DFT results

LDA run on wurtzite-derived MgGeN₂ finished: calculated lowest direct band-gap energy E_dir = 2.989 eV [experiment: MgGeN2 (Pna21): band gap = 4.28 eV (film, optical transmittance)]
HSE06@PBE run on Cs₃KAg₂Bi₂ (Pm, monoclinic) finished: calculated lowest direct band-gap energy E_dir = 1.225 eV
HSEsol run on NaOH (R3m, rhombohedral), shear strain of +2.25% between the [0001] and [112̄0] directions finished: calculated lowest direct band-gap energy E_dir = 5.144 eV
LAK run on Ba₂CdWO₆ (Fm3̄m, cubic), using the Ba₂CoWO₆ cell parameters finished: calculated lowest direct band-gap energy E_dir = 3.665 eV
HSE06@PBE run on WMoTe₄ (P6̄m2, hexagonal) finished: calculated lowest direct band-gap energy E_dir = 1.466 eV
PBEsol+D3(BJ) run on zinc-blende CdSe (F-43m) finished: calculated lowest direct band-gap energy E_dir = 0.695 eV [experiment: band gap = 1.7 eV (zincblende, 300 K)]
GW (G₀W₀@PBE) run on In₃BN₄ (P3m1, trigonal) finished: calculated lowest direct band-gap energy E_dir = 0.500 eV
PBE0@PBE run on SiO2 (P6222), at 4 GPa finished: calculated lowest direct band-gap energy E_dir = 8.561 eV [experiment: SiO2 (P42/mnm) at ambient pressure: optical gap = 8.75 eV (single crystal, 290 K, optical absorption threshold)]